Calculations on ThPt3 (space group Pm-3m) with SevenNet-0 (machine-learned potential) (remark: without LO-TO splitting) yield a highest Γ-point phonon frequency of 127 cm^-1.
Calculations on wurtzite cadmium selenide ((11-20) in-plane biaxial strain of +0.8%) with PBE+D3(BJ) yield an atomic volume of 29.1 A^3/atom. Experiment gives unstrained CdSe (P63mc) a volume of 28.05 Å³/atom (diffraction).
With r2SCAN+rVV10, we obtain for rhombohedral antimony selenide (remark: doubtful: the gap is so narrow that the bands may be crossed or inverted) a theoretical VBM–CBM gap of 0.14 eV. Measurements on Sb2Se3 (phase not stated) find a band gap of 1.2 eV (direct, approximate value).
Calculations on ordered Ga0.5Al0.5N (space group P3m1, No. 156) with GW (G₀W₀@PBEsol) yield a theoretical VBM–CBM gap of 3.96 eV.
With DFT (PBEsol), we obtain for ordered InAs0.5Sb0.5 (space group P-4m2, No. 115) a formation enthalpy of -0.12 eV atom⁻¹.
Calculations on KLaTi2O6 (space group P4/mmm, No. 123) with DFT (r2SCAN) (remark: doubtful) yield a mh* (harmonic average over directions) of 1.181 m0.
Calculations on ZrSiC2 (space group P3m1) with DFT (r2SCAN) yield a bulk elastic modulus of 167 GPa.
Calculations on orthorhombic germanium monosulfide with HSE06@PBE yield a theoretical minimum direct band gap of 1.811 eV. In experiments on it, the smallest direct gap is 1.6 eV (single crystal, room-temperature absorption).
With DFT-LDA, we obtain for FeSe2 (iron diselenide) (space group P63/mmc, No. 194) (remark: doubtful: it includes the strain energy of another functional's geometry) a relative total energy (Pnnm phase taken as zero) of 257.9 meV atom⁻¹.
Calculations on In5AlN6 (space group P3m1, No. 156) with DFT (r2SCAN) yield a theoretical VBM–CBM gap of 0.40 eV.
With DFT (PBEsol), we obtain for CaZnO2 (space group Cmmm, No. 65) (remark: without LO-TO splitting) a highest Γ-point phonon frequency of 570 cm^-1.
Calculations on Sn (tin) (space group I4/mmm, No. 139) with PET-OMAD-S (machine-learned potential) yield a bulk elastic modulus of 37 GPa. When Sn (I41/amd) is measured, the bulk modulus is 55 GPa (298 K).
With Stillinger-Weber (force field), we obtain for ordered Cd0.5Zn0.5S0.75Se0.25 (space group P3m1, No. 156) a Voigt–Reuss–Hill shear modulus of 34.70 GPa, a polycrystalline Young's modulus (Hill) of 90.45 GPa, a c11 of 128.3 GPa, a c12 of 52.01 GPa, a c13 of 49.75 GPa and a c33 of 129.9 GPa.
Calculations on ordered Rb0.5Na0.5O4I (space group R-3m, No. 166) with DFT (PBEsol) yield a c11 of 27.38 GPa, a c12 of 8.07 GPa, a c13 of 6.48 GPa, a c33 of 39.12 GPa and a c44 of -1.71 GPa.
Calculations on ordered Ta0.25Nb0.75Co2 (space group P3m1, No. 156) (FM) with DFT (r2SCAN) (remark: doubtful: it includes the strain energy of another functional's geometry) yield a formation enthalpy of -0.06 eV atom⁻¹.
With rev-vdW-DF2, we obtain for Sn2OF2 (space group C2/m, No. 12) ((100) in-plane biaxial strain of +1.6%) an atomic volume of 19.0 A^3/atom. In the lab, unstrained Sn2OF2 (C2/m) shows a volume of 18.87 Å³/atom (diffraction).
With DFT (PBEsol), we obtain for Ta2NbSi6 (space group C222) (+3% biaxial strain in the (001) plane) an average DOS within approximately ±0.2 eV of the Fermi level of 0.351 states/eV per atom, an E_strained − E_unstrained of 31.83 meV atom⁻¹ and a direction-averaged in-plane stress σip (positive for tension) of 11.26 GPa.
With DFT (PBEsol), we obtain for VFe3N (space group P4/mmm, No. 123) (remark: doubtful) a total magnetic moment per atom of 0.73 μ_B/atom.
Calculations on ordered Hf0.25Zr0.75S2 (space group Amm2, No. 38) with DFT (r2SCAN) yield an atomic volume of 20.7 A^3/atom.
Calculations on GeSi2O6 (space group C2, No. 5) ((001) in-plane biaxial strain of -0.5%) with DFT (PBE) yield a theoretical minimum direct band gap of 4.758 eV.
Calculations on SnCdO2 (space group P4mm, No. 99) with rVV10 yield an atomic volume of 17.9 A^3/atom.
With DFT (PBE), we obtain for FeNiTi2O6 (space group R3, No. 146) ((0001) in-plane biaxial strain of +2%) a unit-cell parameter a of 5.193 Å, a c lattice constant of 13.64 Å, a calculated density of 4.789 g/cm^3, an average nearest-neighbour interatomic distance of 1.946 Å, a smallest first-neighbour distance of nickel of 2.089 Å and a first-shell Ni bond distance (max.) of 2.139 Å.
Calculations on MnFeRuNi5 (space group Pmm2) with PET-OMat-S (machine-learned potential) (remark: without LO-TO splitting) yield a highest Γ-point phonon frequency of 269 cm^-1.
Calculations on LiCuGa2Se4 (space group I-4, No. 82) with SevenNet-l3i5 (machine-learned potential) yield a Voigt–Reuss–Hill shear modulus of 19.05 GPa, a polycrystalline Young's modulus (Hill) of 49.95 GPa, a c11 of 60.01 GPa, a c12 of 34.79 GPa, a c13 of 36.38 GPa and a c33 of 61.48 GPa.
Calculations on Al5B2P7 (space group Imm2, No. 44) ((001) in-plane biaxial strain of +1.5%) with GFN1-xTB (tight binding) yield an atomic volume of 18.9 A^3/atom.
Calculations on an atomically thin sheet of FeCrO4 (iron(II) chromate) (in-plane uniaxial ε = -1.5%, ⊥ shortest lattice translation) with DFT (PBEsol) yield an average DOS within approximately ±0.2 eV of the Fermi level of 1.104 states/eV per atom, a near-EF spin polarization of -23.11 %, a maximum local spin moment of 1.932 μB, an E_strained − E_unstrained of 1.779 meV atom⁻¹ and a uniaxial membrane stress (negative in compression) of -1.442 N/m.
With DFT (PBEsol), we obtain for NaLaTe2 (space group R-3m, No. 166) a calculated density of 5.172 g/cm^3, an average nearest-neighbour interatomic distance of 3.209 Å, a unit-cell parameter a of 4.585 Å, a c lattice constant of 22.07 Å and an average distance from the Na site to its 6 nearest neighbors of 3.252 Å.
Calculations on MoRu2Al (space group Fm-3m, No. 225) (keeping the MoCo2Al lattice) with DFT-LDA yield a bulk elastic modulus of 482 GPa.
With DFT-LDA, we obtain for CrNbO4 (chromium niobate) (space group Cmmm, No. 65) a total magnetic moment per atom of 0.50 μ_B/atom.
Calculations on VGa3 (space group Pm-3n, No. 223) (at 20 gigapascals) with DFT (PBE) (remark: not the ground state) yield a total magnetic moment per atom of 0.10 μ_B/atom.
Calculations on NaTl (sodium thallide) (space group Fd-3m, No. 227) ((110) in-plane biaxial strain of +3%) with optB86b-vdW yield a theoretical VBM–CBM gap of 0.00 eV.
Calculations on a sheet of MgCdCl4 (+2% uniaxial strain in its plane, at right angles to a shortest lattice vector, other dimensions held) with HSE06@PBE yield a theoretical VBM–CBM gap of 5.79 eV.